compound	symmetry	theory	result	lab value
LaFeHf2N4	Cmcm	r²SCAN	maximum spin moment within an atomic sphere 2.16 μB	-
Y5CoSb2	Pnma	r²SCAN+rVV10	maximum spin moment within an atomic sphere 1.08 μB; total energy of the lowest non-AM ordering minus that of the lowest AM ordering -23 meV per magnetic atom	-
C4H10Cl3N2O2U	P-1	r²SCAN+rVV10	maximum spin moment within an atomic sphere 2.50 μB	-
Hf4CoN2	Cmcm	r²SCAN	maximum spin moment within an atomic sphere 0.79 μB	-
Ti12CuAl3	P4/mmm	r²SCAN	maximum spin moment within an atomic sphere 0.87 μB	-
Ba3RuN3	P6_3/m	r²SCAN	maximum spin moment within an atomic sphere 0.65 μB	-
Rb2AgHgF6	Fm-3m	r²SCAN	maximum spin moment within an atomic sphere 0.38 μB	-
Mn4Pd5Cu	Pmmm	r²SCAN	maximum spin moment within an atomic sphere 4.12 μB	-
CaRuF5	P2_1/c	r²SCAN	maximum spin moment within an atomic sphere 0.63 μB; total energy of the lowest non-AM ordering minus that of the lowest AM ordering -0.2 meV per magnetic atom	-
La3NiGaS7	P6_3	r²SCAN	maximum spin moment within an atomic sphere 1.40 μB; splitting between spin-up and spin-down bands averaged over the top 1 eV of filled states 0.018 eV; mean spin splitting ⟨ΔEs⟩ of the empty bands (lowest 1 eV) 0.007 eV; total energy of the lowest non-AM ordering minus that of the lowest AM ordering 0.1 meV per magnetic atom	-
CsMnAs	P4/nmm	r²SCAN+rVV10	maximum spin moment within an atomic sphere 4.08 μB	ordered moment = 4.07 μB (powder, for Mn, 10 K, neutron diffraction)
UMn2Si2	I4/mmm	r²SCAN	maximum spin moment within an atomic sphere 3.13 μB	-
Cu2NiGeS4	C2	r²SCAN	maximum spin moment within an atomic sphere 1.22 μB	-
BaMnS2	P4/nmm	r²SCAN+rVV10	maximum spin moment within an atomic sphere 4.00 μB	-
CuCo2O4	I4_1/amd	r²SCAN+U	maximum spin moment within an atomic sphere 0.67 μB	-
ScTi5	C2/c	r²SCAN	maximum spin moment within an atomic sphere 0.44 μB	-